Simulation summary

[HSE06] As3Ga2In5Sb4 [Cm], zinc incorporated on the gallium sublattice (next to 1 As and 3 Sb), 1/6 substitution: computed energy of the lowest unoccupied state relative to the highest occupied state = 0.000 eV
[LDA] V8Cr intermetallic [I4/mmm], (100) face, 17.7 Å thick layer: mean density of states in a window of roughly ±0.2 eV centred on E_F = 1.367 states/eV per atom
[PBEsol] Sc5Ag4Al [P4/mmm]: ΔE_f = -0.34 eV per atom
[PET-MAD-S 1.6 (machine-learned potential)] ordered TaAs0.4P0.6 [P-6m2], neutral vacant tantalum site (site 3 of 3), 30-atom cell, chemical potentials of the pure elements: E_f = 2.32 eV
[PBEsol] Ta2Co intermetallic [I4/mcm]: V/N = 15.1 A^3/atom [experimental value: volume 15.49 Å³/atom (diffraction)]
[AM05] indium gallium aluminum phosphide (In2Ga5AlP8) [P3m1], neutral vacant gallium site (site 4 of 5), 48-atom cell, chemical potentials of the pure elements (remark: doubtful: it includes the strain energy of another functional's geometry): E_f = 4.30 eV
[PBEsol] Pd5Ag4Zn intermetallic [P4/mmm]: mean density of states in a window of roughly ±0.4 eV centred on E_F = 0.508 states/eV per atom
[r2SCAN] V3Ni5 intermetallic [Pbam], iron incorporated on the vanadium sublattice (next to 8 Ni and 4 V), 1/12 substitution (remark: doubtful: the average over energy may be far from the value at the Fermi level itself, and can even change the other way): mean density of states in a window of roughly ±0.4 eV centred on E_F = 0.946 states/eV per atom
[HSE06] yttrium nickel boride (YNi5B2) [Immm], hafnium incorporated on the yttrium sublattice, 1/4 substitution: mean density of states in a window of roughly ±0.4 eV centred on E_F = 0.327 states/eV per atom
[r2SCAN] ordered W0.5Mo0.5Pt2 [P4/mmm]: ΔE_f = -0.33 eV per atom
[HSE06] ClNaO2 [C2/c], (100) face, 11.6 Å thick layer: computed band gap = 4.62 eV
[PBEsol] titanium boride (Ti2B3) [C2/c], carbon incorporated on the boron sublattice (site 3 of 3), 1/30 substitution: energy of substitution = 0.43 eV
[PBEsol] FeCo6Ga5 [Cmmm]: mean density of states in a window of roughly ±0.4 eV centred on E_F = 0.582 states/eV per atom, degree of spin polarisation around E_F = 5.98 %, Hill shear modulus = 69.25 GPa, Young's modulus (Voigt–Reuss–Hill average) = 186.6 GPa, maximum atom-resolved spin moment = 2.790 Bohr magnetons, Hill-averaged Poisson ratio = 0.347
[PBEsol] Zn4Al3 intermetallic [P63/m]: bulk modulus B = 81 GPa
[HSE06] Au2Ag3Zn6 [C2/m], (100) surface, 6.2 Å film: computed band gap = 0.00 eV
[LDA] CdS2Te3Zn4 [R3m], (11-20) face, 6.2 Å thick layer: EA = 4.10 eV